rhombohedral C6H18Cr2N12 in R-3 / hybrid DFT (HSE06) / calculated electronic band gap 4.69 eV
Mg2PbSnSe4 in Pmm2 / HSEsol / calculated electronic band gap 1.05 eV
Ag2SnBiTe4 in Imma, Imma order with 46% unlike pairs / DFT-PBEsol / calculated electronic band gap 0.00 eV
trigonal Pb4Se7TeZn4 in P3m1, lattice fixed to that of Cd4Zn4Se7Te / DFT (r2SCAN) / calculated electronic band gap 0.20 eV
CdHgZnSe3 in P3m1 / DFT (LDA) / calculated electronic band gap 0.00 eV
SiCl4 in I-43m / r2SCAN+D3(BJ) / calculated electronic band gap 6.31 eV
Ba3ZnO4 in Amm2 / DFT (r2SCAN) / calculated electronic band gap 1.84 eV
monoclinic magnesium mercury zinc sulfide (MgHg2Zn3S6) in Cm / HSE06@PBE / calculated electronic band gap 1.96 eV
tetragonal Al2CoFeIr2Zr2 in P-4m2, lattice fixed to that of Ti2FeIr2CoAl2 / hybrid DFT (HSE06) / calculated electronic band gap 0.00 eV
tetragonal lead tin oxide (PbSnO3) in I4/m, 5 GPa / hybrid DFT (HSE06) / calculated electronic band gap 2.66 eV [measured: PbSnO3 (Fd-3m) at ambient pressure: band gap = 2.8 eV (powder, UV-vis diffuse reflectance)]
C5H5Cl3Ti in P21/m, at 1.5 GPa / HSE06+D3(BJ) / calculated electronic band gap 3.74 eV
hexagonal nickel oxide (Ni3O) in P6322 / PBEsol+DMFT / calculated electronic band gap 0.00 eV
hexagonal Fe-Pt-Ni compound Fe4PtNi in P6/mmm, +2% equibiaxial strain in (0001) / DFT-PBEsol / calculated electronic band gap 0.00 eV
orthorhombic ordered Cd0.75Hg0.25S in Amm2, +0.75% equibiaxial strain in (010) / mBJ / calculated electronic band gap 2.04 eV
orthorhombic ordered K0.2Na0.8Cl in Immm / mBEEF / calculated electronic band gap 6.13 eV
monoclinic osmium oxide (OsO4) in C2/c, 1.5 GPa / HSE06+D3 (remark: doubtful: two programs disagree under rev-vdW-DF2) / calculated electronic band gap 4.55 eV
tetragonal Be4CdS2Se3 in I-4m2 / LDA+U / calculated electronic band gap 1.93 eV
rhombohedral lead tin selenide (Pb4SnSe5) in R-3m, 1.5 GPa / GW (G₀W₀@r2SCAN) / calculated electronic band gap 0.28 eV
monoclinic cesium potassium thallium chloride (CsK2TlCl4) in P2/m, +1.5% equibiaxial strain in (010) / hybrid DFT (HSE06) / calculated electronic band gap 4.94 eV
orthorhombic ClSSc in Pmmn / HSE06+D3 / calculated electronic band gap 3.17 eV
rhombohedral zinc aluminum tin oxide (ZnAl2SnO6) in R3, R3 ordering, 100% unlike pairs / hybrid DFT (HSE06) / calculated electronic band gap 4.59 eV
tetragonal GeLa2Lu2OSi in I4mm / BEEF-vdW / calculated electronic band gap 0.00 eV
C14 Laves phase Co2Ta, uniaxially strained by +1.5% along [11-20] / DFT (LDA) / calculated electronic band gap 0.00 eV
NbTa2W5 in Pm / HSE03 / calculated electronic band gap 0.00 eV
Ag2Te2O7 in Imma / hybrid DFT (HSE06) (remark: doubtful) / calculated electronic band gap 0.60 eV
K2SI3Br3 in Fmm2, +2.4% biaxial strain in the (001) plane / hybrid DFT (HSE06) / calculated electronic band gap 1.53 eV
triclinic F6FeGe2 in P-1 / hybrid DFT (HSE06) / calculated electronic band gap 3.46 eV
monoclinic C13H11Br2N2Sb in Cm, +1% equibiaxial strain in (001) / hybrid DFT (HSE06) / calculated electronic band gap 3.00 eV
WS3 in Pm-3m, -0.5% uniaxial strain along [111] / hybrid DFT (HSE06) / calculated electronic band gap 0.00 eV
rhombohedral BaCaClP in R3m / DFT-PBEsol / calculated electronic band gap 1.20 eV
tetragonal C5H5NO in P41212, 6 GPa / HSE06+D3 / calculated electronic band gap 4.21 eV
ilmenite-type O3SnZn, uniaxial [0001] strain of -3%, laterally clamped / DFT (r2SCAN) / calculated electronic band gap 2.23 eV [measured: unstrained O3SnZn (R-3): band gap = 3.7 eV (powder, optical absorption)]